Simulation summary

formula & space group & system & theory & remark & result & experimental value \\
\hline
Li4PoTe & P4/mmm & - & DSH & - & calculated band gap 3.36 eV & - \\
Ga$_2$Al$_3$Sb$_5$ & Imm2, no. 44 & - & PBEsol & - & energy of formation -0.11 eV/atom & - \\
PdPtH$_6$ & R$\bar{3}$, no. 148 & - & r²SCAN & without LO-TO splitting & top optical phonon 2062 cm-1 & - \\
Ca$_2$In$_3$GaTe$_8$ & Pm, no. 6 & - & PBEsol & doubtful & static permittivity 18.7 & - \\
RhCu & P4mm, no. 99 & - & PET-OMat-S (machine-learned potential) & - & bulk modulus 182 GPa & - \\
Ba$_3$La$_4$O$_9$ & R$\bar{3}$, no. 148 & - & AM05 & doubtful: it includes the strain energy of another functional's geometry & energy of formation -3.11 eV/atom & - \\
TiW2NbC4 & Pmm2 & - & r²SCAN+SOC & - & energy of formation -0.38 eV/atom & - \\
LiCaZrAu & F$\bar{4}$3m, no. 216 & - & HSE06 & - & calculated band gap 0.00 eV & - \\
AgLi$_2$LaP$_2$ & P$\bar{3}$m1, no. 164 & - & LDA & - & energy of formation -0.86 eV/atom & - \\
ZrTiN2 & P-6m2 & - & PBEsol & - & volume 10.6 Å³/atom & - \\
BePbSb$_2$ & I$\bar{4}$2d, no. 122 & - & SCAN & - & calculated band gap 0.00 eV & - \\
NaBrF$_2$ & P6$_3$/mmc, no. 194 & P = 8 GPa & r²SCAN & - & static permittivity 4.9 & - \\
8H-ZnS & - & +1.6% isotropic strain within the (11$\bar{2}$0) plane & vdW-DF-C09 & - & volume 20.1 Å³/atom & unstrained ZnS (8-layer polytype, P63mc): volume = 19.71 Å³/atom (diffraction) \\
Al$_2$CO & R$\bar{3}$m, no. 166 & +1.5% isotropic strain within the (10$\bar{1}$0) plane & r²SCAN & without LO-TO splitting & top optical phonon 763 cm-1 & - \\
PbSn$_2$ZnSe$_4$ & Cm, no. 8 & - & PBEsol & doubtful & static permittivity 39.4 & - \\
TiSi$_2$C$_3$ & P3m1, no. 156 & +0.5% isotropic strain within the (10$\bar{1}$0) plane & r²SCAN & - & volume 11.3 Å³/atom & - \\
Ga3AlN4 & P-43m & -0.8% uniaxial strain along [001] & r²SCAN & - & energy relative to the unstrained cell 0.407 meV/atom; uniaxial stress, positive in tension -1.339 GPa & - \\
Hf2Ti2SSe7 & P3m1 & - & rVV10 & without LO-TO splitting & top optical phonon 303 cm-1 & - \\
β-BeO & - & +1.2% isotropic strain within the (001) plane & r²SCAN & - & lattice constant a 4.667 Å; lattice constant c 2.672 Å; density 2.854 g/cm³; mean distance to the nearest neighbour 1.619 Å; shortest distance from O to its first shell of neighbours 1.619 Å; longest distance from O to its first shell of neighbours 1.688 Å & unstrained BeO (beta, tetragonal, P42/mnm): density = 2.69 g/cm³; unstrained BeO (β, P42/mnm): a = 4.75, c = 2.74 Å \\
Cs$_3$RbPd$_2$Te$_2$Se$_2$ & P1, no. 1 & - & HSE06 & doubtful: it includes the strain energy of another functional's geometry & energy of mixing from Cs3RbPd2Te4 and Cs3RbPd2Se4 in the C2 structure 14.55 meV/atom & - \\
ZnFeSe$_2$ & P$\bar{4}$m2, no. 115 & - & LDA+SOC & not the ground state & net moment 0.97 μB/atom & - \\
Hf$_3$V$_2$In & Cmmm, no. 65 & - & HISS & - & lowest optical phonon at the zone centre (negative if imaginary) 46.93 cm⁻¹ & - \\
Cd$_3$Hg$_2$SeTe$_4$ & R3m, no. 160 & - & PET-OMat-S (machine-learned potential) & - & shear modulus (Hill average) 14.19 GPa; Young's modulus (Hill average) 37.43 GPa; elastic constant C11 57.10 GPa; elastic constant C12 24.49 GPa; elastic constant C13 21.34 GPa; elastic constant C33 61.91 GPa & - \\
Zr$_2$RhHg & P4/mmm, no. 123 & - & PBEsol+DMFT & - & largest lasting moment of a d shell in the paramagnet 0.105 μB; largest instantaneous moment of a d shell 1.242 μB; mass enhancement of the quasiparticles 1.032 & - \\